formula, space group, case, functional, remark, result, expt.
tetragonal ordered Cs0.5Rb0.5LiS, P4mm, -, vdW-DF-cx, -, atomic volume 25 Å³/atom, -
orthorhombic TiZnNi6, Cmmm, on the lattice of ZrTiNi6, r2SCAN, -, lowest zone-centre optic mode frequency (negative when imaginary) 97.76 cm^-1, -
monoclinic Y2SnSe4, C2/m, -, r2SCAN, -, calculated direct band gap 1.593 eV, -
monoclinic Ta2Se3, P21/m, +1.2% biaxial strain in the (100) plane, r2SCAN, -, maximum distance from Ta to its first-shell neighbors 3.128 Å; (100) out-of-plane strain -0.634 %, -
hcp cobalt, -, -, EAM (force field), -, atomic volume 11 Å³/atom, volume 11.08 Å³/atom (diffraction)
cubic Ba2CrNbS6, Fm-3m, -, HSE06, not the ground state, calculated VBM–CBM gap 0.5 eV, -
Ba2PdLi, R3m, -, r2SCAN, -, ρ_calc 4.149 g/cm3; mean distance to the closest neighbouring atom 3.039 Å; a-axis length 4.608 Å; unit cell dimension c 25.34 Å; average nearest-neighbor distance at the 3-coordinate Pd site 2.660 Å, -
tetragonal Zn2GaPN4, I-4, "+3% biaxial strain in the (001) plane, other dimensions held", HSE06, without LO-TO splitting, highest optical phonon frequency at Γ 853 cm^-1, -
Al3NP2, P3m1, -1% biaxial strain in the (0001) plane, r2SCAN, -, lowest zone-centre optic mode frequency (negative when imaginary) 98.45 cm^-1, -
orthorhombic ordered In0.25Ga0.5Al0.25Sb0.5As0.5, Amm2, -, r2SCAN, -, formation energy from the elements -0.3 eV atom⁻¹, -
CaAs2O6, C2/m, -, HSE06, without LO-TO splitting, highest optical phonon frequency at Γ 1000 cm^-1, -
cubic Sr6ZrO8, Fm-3m, +3% uniaxial strain along [111], MACE-MPA-0 (machine-learned potential), -, total energy per atom referenced to zero strain 6.336 meV atom⁻¹; uniaxial stress (tension positive) 3.809 GPa, -
trigonal Hg3Mg3S5Te, P3m1, -, MACE-MPA-0 (machine-learned potential), -, lowest zone-centre optic mode frequency (negative when imaginary) 15.08 cm^-1, -
rhombohedral La2RhAu, R3m, -, HSE06, without LO-TO splitting, highest optical phonon frequency at Γ 135 cm^-1, -
triclinic NbTe2IBr, P-1, -, rVV10, -, calculated VBM–CBM gap 0.0 eV, -
PdNi2In, P4/mmm, -, MACE-MPA-0 (machine-learned potential), -, bulk modulus K 139 GPa, -
monoclinic MgZn2SbAs, C2/m, -, PBEsol, -, average DOS within approximately ±0.4 eV of the Fermi level 0.140 states/eV per atom, -
orthorhombic YMoN3, Cmcm, -, HSE06, -, calculated VBM–CBM gap 1.5 eV, -
rhombohedral GaSbO3, R3m, -, PBEsol, without LO-TO splitting, highest optical phonon frequency at Γ 663 cm^-1, -
orthorhombic BaGa2Se2Te2, Cccm, -, TASK, -, calculated direct band gap 2.034 eV, -
tetragonal Ta4AlW5, P4/mmm, -, PET-OMAD-S (machine-learned potential), -, bulk modulus K 229 GPa, -
Ti4AlAsN2, P-6m2, -, HSE06, -, formation energy from the elements -1.3 eV atom⁻¹, -
tetragonal AuTaF6, P42/mcm, -, mBEEF, -, formation energy from the elements -2.6 eV atom⁻¹, -
CsCaBr2Cl, Cmmm, -, optB88-vdW, doubtful: it includes the strain energy of another functional's geometry, formation energy from the elements -2.4 eV atom⁻¹, -